W3NbS4Se4 [Pm, No. 6] | PBE+D3(BJ) | atomic volume 18.9 Å³/atom
Sn6Cu5Au [P-3m1, No. 164], (10-10)-plane biaxial strain: -1.5% | PET-OMat-S (machine-learned potential) | atomic volume 19.9 Å³/atom
Mg5Pb [R32] | LAK | atomic volume 23.7 Å³/atom
TlCr2 [I4/mmm, No. 139] | r2SCAN | atomic volume 14.9 Å³/atom
Ge5Si [P2/m, No. 10] | SevenNet-l3i5 (machine-learned potential) | atomic volume 23.1 Å³/atom
Ti2V2Si3Pd [Pmmm, No. 47] | PET-OMat-S (machine-learned potential) | atomic volume 13.9 Å³/atom
ZnCd2S3 [I-4m2, No. 119], (001)-plane biaxial strain: +1.5% | PBE | atomic volume 24.1 Å³/atom
ordered YAlGe0.5Si0.5 [Amm2, No. 38], at 16 gigapascals | PBEsol | atomic volume 17.1 Å³/atom
PAsO4 [Pnma, No. 62], (100)-plane biaxial strain: -1% | PET-MAD-S 1.6+D3(BJ) (machine-learned potential) | atomic volume 12.3 Å³/atom; vs experiment: unstrained PAsO4 (Pnma): volume 12.71 Å³/atom (diffraction)
cubic perovskite RuBaO3 | PBEsol | atomic volume 12.5 Å³/atom; vs experiment: RuBaO3 (R-3m): volume 13.78 Å³/atom (diffraction)
ordered RuCl1.5Br1.5 [Amm2, No. 38], +2% [100] uniaxial strain | vdW-DF-C09 | atomic volume 22.7 Å³/atom
SnMnCs2Te4 [Fddd, No. 70], +1.2% [010] uniaxial strain | PBE | atomic volume 44.4 Å³/atom; vs experiment: unstrained SnMnCs2Te4 (Fddd): volume 41.67 Å³/atom (diffraction)